Computed values

TlPbI3 in Cmcm by DFT (PBE) => mean clamped-ion dielectric constant 6.191, isotropically averaged refractive index n(λ → ∞) 2.488
H<sub>4</sub>K<sub>2</sub>Pd in I4/mmm by DFT (PBEsol) => mean clamped-ion dielectric constant 2.952, isotropically averaged refractive index n(λ → ∞) 1.718, signed birefringence (n<sub>ε</sub> − n<sub>ω</sub>) -0.064
AlGaO<sub>4</sub>Zn in Imma by DFT (PBEsol) => mean clamped-ion dielectric constant 3.810, isotropically averaged refractive index n(λ → ∞) 1.952
Cd<sub>5</sub>MgS<sub>6</sub> in P31m by DFT (PBEsol) => mean clamped-ion dielectric constant 5.749, isotropically averaged refractive index n(λ → ∞) 2.398
GeO<sub>4</sub>Ti in Cmmm by PBE+U => mean clamped-ion dielectric constant 5.671, isotropically averaged refractive index n(λ → ∞) 2.381
ordered Mg<sub>0.75</sub>Zn<sub>0.25</sub>O in Pm-3m by DFT (PBEsol) => mean clamped-ion dielectric constant 3.713, isotropically averaged refractive index n(λ → ∞) 1.927, signed birefringence (n<sub>ε</sub> − n<sub>ω</sub>) 0.000
alpha-CsCl in Pm-3m by DFT (r2SCAN) => mean clamped-ion dielectric constant 2.701, isotropically averaged refractive index n(λ → ∞) 1.644, signed birefringence (n<sub>ε</sub> − n<sub>ω</sub>) 0.000; vs experimental value: electronic permittivity 2.6 (table mostly at 300 K), refractive index 1.642 (8-coordinated Cs, at 589 nm)
Al4PAs2Sb in R3m by DFT (PBE) (remark: doubtful) => mean clamped-ion dielectric constant 9.989, isotropically averaged refractive index n(λ → ∞) 3.160
α-gallium oxide by DFT (PBEsol) => mean clamped-ion dielectric constant 4.373, isotropically averaged refractive index n(λ → ∞) 2.091, signed birefringence (n<sub>ε</sub> − n<sub>ω</sub>) -0.030; vs experimental value: electronic permittivity 3.69 (α, corundum); Ga2O3 (R-3c): refractive index 2.01 (film, 269 nm, at 633 nm, spectroscopic ellipsometry)
AlIn<sub>3</sub>N<sub>6</sub>Sc<sub>2</sub> in Cm by DFT (PBEsol) (remark: doubtful) => mean clamped-ion dielectric constant 6.877, isotropically averaged refractive index n(λ → ∞) 2.622
ordered Cd<sub>0.25</sub>Zn<sub>0.75</sub>S<sub>0.5</sub>Se<sub>0.5</sub> in Cmm2 by DFT (PBEsol) (remark: doubtful) => mean clamped-ion dielectric constant 6.909, isotropically averaged refractive index n(λ → ∞) 2.628
zinc-blende BP in F-43m by DFT (r2SCAN) => mean clamped-ion dielectric constant 8.742, isotropically averaged refractive index n(λ → ∞) 2.957, signed birefringence (n<sub>ε</sub> − n<sub>ω</sub>) 0.000; vs experimental value: electronic permittivity 8.2 (zinc-blende), refractive index 2.98 (single crystal, Brewster angle at 778 nm)
HfGe2TiO8 in C222 by DFT (PBE) => mean clamped-ion dielectric constant 4.748